Mg2Ir5ZnB2 (P4/mbm, tetragonal)
functional: PBE
net magnetization: 0.00 μ_B/atom

KNbF6 (R3m, rhombohedral)
functional: PBE
computed energy band gap: 5.60 eV

Ra5Ni5F29 (P1)
functional: r2SCAN+U
crystal density: 5.73 g cm⁻³
decomposition energy ΔEd (compound minus competing phases): 22 meV per atom

La3Ga4Cl (I4/mcm)
functional: PBE
average volume per atom: 24.2 Å^3/atom
measured: volume 23.85 Å³/atom (293 K, diffraction)